r²SCAN+rVV10 run on Al2SbAs (space group P-4m2) finished: cell volume per atom = 25.8 Å^3/atom
r²SCAN+rVV10 run on K4Na14Ba9O18 (space group P-3m1) finished: cell volume per atom = 17.6 Å^3/atom
r²SCAN+rVV10 run on Tm2Pt2O7 (space group Fd-3m) finished: cell volume per atom = 11.6 Å^3/atom
r²SCAN+U run on Sr5Ti2O9 (space group I4/mmm) finished: cell volume per atom = 14.2 Å^3/atom
DFT-r2SCAN run on CaSc8SiS10 (space group P-1) finished: cell volume per atom = 20.4 Å^3/atom
DFT-r2SCAN run on ScNiRhIn (space group F-43m) finished: cell volume per atom = 15.9 Å^3/atom
DFT-r2SCAN run on ZrGa2 (space group P63/mmc) finished: cell volume per atom = 17.0 Å^3/atom [lab value: ZrGa2 (Cmmm): volume 17.69 Å³/atom (diffraction)]
DFT-r2SCAN run on BaLuCuSe3 (space group Cmcm) finished: cell volume per atom = 25.2 Å^3/atom
r²SCAN+rVV10 run on PdAuSi (space group P-62m) finished: cell volume per atom = 15.2 Å^3/atom
DFT-r2SCAN run on NiCuAl3 (space group P3m1) finished: cell volume per atom = 14.0 Å^3/atom
r²SCAN+rVV10 run on Na3ScCl6 (space group R-3) finished: cell volume per atom = 24.2 Å^3/atom
DFT-r2SCAN run on Sc2Hf2CN3 (space group R-3m) finished: cell volume per atom = 11.8 Å^3/atom
r²SCAN+rVV10 run on Sc5N4 (space group R-3m) finished: cell volume per atom = 12.8 Å^3/atom
DFT-r2SCAN run on HgSb2O6 (space group P-31m) finished: cell volume per atom = 13.3 Å^3/atom
r²SCAN+rVV10 run on ZnIn2GeN4 (space group I-42m) finished: cell volume per atom = 13.3 Å^3/atom
DFT-r2SCAN run on Nb11WB12 (space group Pm) finished: cell volume per atom = 11.3 Å^3/atom